Computed values

Compound	Symmetry	System	Theory	Result	experimental value
1T-SnSe2	P-3m1	+3% biaxial strain in the (0001) plane	HSE06+D3(BJ)	calculated direct gap Eg,dir 1.104 eV	unstrained SnSe2 (CdI2 type, P-3m1): smallest direct gap = 1.97 eV (single crystal, 77 K, allowed direct transitions, optical absorption edge)
C3MoNbTa2	R3m	-	DFT (PBEsol)	heat of formation -0.45 eV/atom	-
Ba2CoGa	R3m	ε_[11-20] = +1%, uniaxial	DFT (PBEsol)	N(E) within ~0.2 eV of EF 1.165 states/eV per atom; elastic strain energy 0.037 meV/atom; σ (uniaxial, tension positive) 0.059 GPa	-
chalcopyrite zinc silicon phosphide	-	ε_[100] = +0.8%, uniaxial	hybrid DFT (HSE06)	calculated VBM–CBM gap 2.00 eV	ZnSiP2 (chalcopyrite, I-42d): band gap = 2.1 eV (earlier experiments on single crystals)